Computed values

formula & space group & case & expt. & theory & remark & result \\
\hline
Mo2NiS4 & P-3m1 & - & - & r2SCAN+rVV10 & - & volume 15.7 A^3/atom \\
Rh28B12S & P3m1 & no spin & - & r²SCAN & - & volume 11.7 A^3/atom \\
Zn4Cd11MgS16 & I-42m & - & - & r2SCANh & - & volume 23.6 A^3/atom \\
Ge3TeSe2 & Cm & (111) surface & - & r2SCAN+D4 & - & surface energy 0.37 J/m^2 \\
Al5La3O12 garnet & - & interstitial Te & - & the study of a defect (r2SCAN, against HSE06's band edges) & - & defect formation energy (DFE) with E_F at the center of the band gap, under defect-favoring growth conditions 6.47 eV; energy to form the interstitial from its elemental reservoir at a mid-gap Fermi level 6.47 eV \\
Heusler Rh2CuSn & Fm-3m & - & - & r2SCAN+rVV10 & - & formation enthalpy -0.38 eV/atom \\
Sc4SrSi5O17 & P2_1/m & (100) surface plane & - & r²SCAN & - & surface energy 1.10 J/m^2 \\
Sn4PdNi3 & P2_1/m & (012) surface plane, NSP calculation & - & r²SCAN & - & surface energy 1.16 J/m^2 \\
BiAg2O3 & Pnn2 & - & - & r2SCAN+rVV10 & - & rigidity modulus 11 GPa; Young's modulus 31 GPa \\
Bi2O2Te & I4/mmm & (100) surface plane & - & PET-MAD & - & MLIP molecular adsorption energy of H2O (MLIP-relaxed structures) -0.78 eV \\
SnGaV4C2 & P-6m2 & neutral Ga-site vacancy, Ga-rich & - & r²SCAN & - & E_f 2.36 eV \\
Ta2HfTe6 & P-31m & - & - & r2SCAN+D4 & - & magnetic moment 0.00 μB/atom \\
1T-NbTe2 & - & - & - & r2SCAN+rVV10 & - & formation enthalpy -0.51 eV/atom \\
BaNpO4 & Pbcm & - & - & r²SCAN & - & elongation of the Wulff shape 1.1; flatness of the minimum-surface-energy crystal shape 1.01; proportion of the equilibrium particle surface occupied by the dominant facet type 40 %; Wulff-averaged surface energy 0.82 J/m^2; formation energy of a 5-nanometer particle -3.179 eV/atom; sphericity Ψ of the equilibrium particle shape 0.91 \\
BiCdS2Cl & Pnma & - & - & r2SCAN+rVV10 & - & rigidity modulus 21 GPa; Young's modulus 56 GPa \\
TaBi3O7 & C222_1 & - & - & HSE06 with spin-orbit coupling where it matters, at 300 K & - & electron density-of-states effective mass (HSE06) 2.73 m0 \\
Ag5Hg & Cmmm & - & - & r2SCAN+rVV10 & - & density ρ 11.66 g/cm^3; E_hull (compound itself excluded from the hull) -1 meV/atom; atomization energy per atom 2.77 eV/atom; DOS at the Fermi level 0.26 per eV per atom \\
Sr2Ta2O7 & Cmcm & - & band gap = 4.6 eV & HSE06 & - & calculated bandgap 4.50 eV \\
Au3Pd & I4/mmm & (112) surface plane & - & r²SCAN & - & surface energy 1.06 J/m^2 \\
InSc2C MAX phase & - & - & - & r²SCAN & - & magnetic moment 0.00 μB/atom \\
Pb4Y10C3 & I4/mmm & - & - & r²SCAN & - & density ρ 6.89 g/cm^3; E_hull (compound itself excluded from the hull) 0 meV/atom; atomization energy per atom 5.17 eV/atom; DOS at the Fermi level 0.38 per eV per atom \\
CdAsO2Cl & P2_1/m & - & - & DD-r2SCANH with spin-orbit coupling & - & offset of the lowest direct gap above the band gap computed with DD-r²SCANH 0.22 eV \\
InYTe2 & R-3m & - & - & HSE06 & - & calculated bandgap 0.23 eV \\
orthorhombic ScGdO3 & - & - & volume = 12.47 Å³/atom (diffraction) & r2SCAN+rVV10 & - & volume 12.4 A^3/atom \\
GaZr4N2 & Cmcm & - & - & r2SCAN+rVV10 & - & volume 15.5 A^3/atom \\
RuScB2 & Pnma & (210) surface plane & - & r²SCAN & - & workfunction 4.46 eV \\
HfSc3N4 & Cmmm & interstitial Cl & - & r²SCAN & - & V(host + one Cl atom) − V(host) 22.1 Å3; change in total cell magnetisation on addition of one chlorine atom 0.00 Bohr magnetons \\
B2 TlNd & - & NSP calculation & TlNd (Pm-3m): volume = 28.49 Å³/atom (diffraction) & r²SCAN & - & volume 29.4 A^3/atom \\
Zr7HfAg32Se32 & I-42m & - & - & HSEsol & - & formation enthalpy -0.59 eV/atom \\
TaSr2N3 & C2/c & - & - & r²SCAN & - & calculated direct gap E_g^dir 2.93 eV \\
Y2Te3 & Fddd & (100) surface plane & - & r2SCAN+rVV10 & - & valence band maximum below the vacuum level 5.24 eV \\
Cu6Sn5 & C2/c & (112) surface & - & r²SCAN & on (112), next to Cu & r²SCAN barrier height E_b for dissociative chemisorption of gaseous CH4 1.755 eV; DFT-r2SCAN transition-state energy for bond cleavage in CH4 1.75 eV \\